Calculated properties

wurtzite BP, -3.6% uniaxial strain along [0001], other dimensions held by PBEsol -> static dielectric constant 9.5; vs lab value: unstrained BP (F-43m): static permittivity = 11
Na2HgSe2 [I4/mmm, #139], -1.6% biaxial strain in the (001) plane by PBEsol -> static dielectric constant 7.7
Ca2BiI [R-3m, #166] by PBEsol (remark: doubtful) -> static dielectric constant 15.3
NaAuSrSe2 [P2/c, #13] by PBEsol -> static dielectric constant 11.1
CsSiS3 [P-1, #2], -1.5% uniaxial strain along [100] by PBEsol -> static dielectric constant 8.3
MgCa2F6 [P-31m] by PBEsol -> static dielectric constant 7.1
Al2Ga3N3O3 [Pmm2, #25] by PBEsol -> static dielectric constant 9.3
Na7NbO6 [R3] by PBEsol -> static dielectric constant 13.7
ordered Mg0.5Cd0.5F2 [I41md, #109] by PBEsol -> static dielectric constant 7.1
CsClF6 [R-3, #148], -1.6% biaxial strain in the (0001) plane by r2SCAN+D3(BJ)-ATM -> static dielectric constant 8.2
MgBiS2I [C2/m] by PBEsol (remark: doubtful: differences from other cells or methods may come from unequal k-meshes, smearings or other settings) -> static dielectric constant 27.0
ZnZrF6 [R-3, #148], -1.6% uniaxial strain along [0001] by r2SCAN -> static dielectric constant 6.7
Mg2SiO4 [Fd-3m], +2% biaxial strain in the (110) plane by r2SCAN+D4 -> static dielectric constant 8.0; vs lab value: unstrained Mg2SiO4 (Pnma): static permittivity = 6.4 (ceramic, at 8 GHz)
LaScIn2O6 [R-3, #148], +0.8% uniaxial strain along [11-20] by PBEsol -> static dielectric constant 16.5
Al2GaPO7 [Cm, #8] by PBEsol -> static dielectric constant 8.1
Li7O2Cl3 [I4/mmm, #139] by r2SCAN -> static dielectric constant 16.6
Na2Ga2OSe3 [C2, #5], -1% uniaxial strain along [010] by PBEsol -> static dielectric constant 10.6
GaNbO4 [I-4], +2% uniaxial strain along [110], other dimensions held by r2SCAN -> static dielectric constant 4.2
RbB3S5 [P1] by r2SCAN -> static dielectric constant 5.7
Ba2Bi2O2Se3 [C2/m, #12] by PBEsol -> static dielectric constant 35.8
ordered Mg0.25Cd0.75S [P-43m, #215] by PBEsol -> static dielectric constant 8.8
RbK2Cu3As2 [R-3m, #166] by r2SCAN+D4 -> static dielectric constant 10.5
RbIF6 [R-3, #148] by PBEsol -> static dielectric constant 8.0
ZnCd3In2P2N8 [P1, #1] by r2SCAN (remark: doubtful) -> static dielectric constant 11.6